DFT results

## anti-ThCr2Si2-type Er2BiO2 (I4/mmm), at 12 GPa
PBEsol results
(V − V0)/V0: -14.26 %

## SnGeS₃Se (Ima2), on the lattice of SnPtS3Se
r2SCAN results
average nearest-neighbor distance: 2.481 Å
average Ge-site bond length (6 nearest neighbors): 2.477 Å

## CuZnW2O8 (P2)
PET-OMAD-S (machine-learned potential) results
remark: without LO-TO splitting
highest optical phonon frequency at Γ: 843 cm^-1

## L12 NbZn₃
PBEsol results
N(E) within ~0.2 eV of EF: 0.340 states/eV per atom
average Fermi velocity: 5.554 10⁵ m/s
Hill shear modulus: 80.89 GPa
Hill-averaged Young's modulus: 203.3 GPa
elastic stiffness coefficient c11: 217.2 GPa
elastic stiffness coefficient c12: 100.2 GPa

## Ga₂AlPAs₂ (P3m1), +0.75% biaxial strain in the (11-20) plane
r2SCAN results
strain perpendicular to the (11-20) plane: -0.388 %

## KBSi2O6 (P212121), at 4.5 GPa
r2SCAN results
me*: 0.52 m₀

## GeSiN2O (P1), P1 order with 52% unlike pairs
PBE results
average volume per atom: 13.2 Å³/atom

## SnSe₂, 2D sheet, +1.2% uniaxial strain in its plane, at right angles to a shortest lattice vector
PBE results
E_vac − E_VBM: 6.05 eV

## PtNi3GeSi3 (Pm), -1% biaxial strain in the (001) plane
PBE results
N(E) within ~0.2 eV of EF: 0.310 states/eV per atom

## TiGeN₂O (Cc), +0.75% shear strain between [001] and [100]
PBE results
remark: doubtful
me*: 2.05 m₀

## ScAl₃N₄ (P3m1), at 16 GPa
TPSS results
calculated minimum direct band gap: 3.132 eV

## Mo₂PtNiSi₄ (Pm)
PBE results
calculated bandgap: 0.00 eV

## Zr3NbC4 (R-3m)
PBEsol results
N(E) within ~0.2 eV of EF: 0.269 states/eV per atom

## rutile SnO₂ (P4₂/mnm), -2% uniaxial strain along [001]
SevenNet-l3i5+D3(BJ) (machine-learned potential) results
average volume per atom: 12.3 Å³/atom
lab value: unstrained SnO2 (P42/mnm): volume 11.92 Å³/atom (diffraction)

## WTi₂V₂C₅ (R3m), +2.4% biaxial strain in the (0001) plane
PBE results
average volume per atom: 10.1 Å³/atom

## WMoS₄, 2D sheet
PBEsol results
electron affinity: 4.05 eV

## clinopyroxene CaMgSi₂O₆
r2SCAN results
minimum optical phonon frequency ω_min at the Γ point (imaginary modes negative): 113.8 cm^-1
mean clamped-ion dielectric constant: 2.854
long-wavelength index of refraction (isotropic average): 1.689
lab value: refractive index 1.69 (diopside, at 589 nm, birefringent, single value)

## PbH2 (Fm-3m)
LDA results
calculated bandgap: 0.00 eV

## Mg₂CdZnO₄ (Pm), +2% biaxial strain in the (001) plane
PBE results
calculated bandgap: 1.20 eV

## NiZnIn2 (P-3m1)
PBEsol results
remark: without LO-TO splitting
highest optical phonon frequency at Γ: 269 cm^-1

## Au₄VO₄ (I-4), on the lattice of Ag4VO4
PBE results
N(E) within ~0.2 eV of EF: 0.393 states/eV per atom

## Li₂PbSi (P6₃/mmc), at 0.5 GPa
PBEsol results
average volume per atom: 21.4 Å³/atom

## Mg₄OSe₃ (R3m)
PBE results
minimum optical phonon frequency ω_min at the Γ point (imaginary modes negative): -82.47 cm^-1

## Al₂SeS, 2D sheet
r2SCAN results
remark: without LO-TO splitting
highest optical phonon frequency at Γ: 480 cm^-1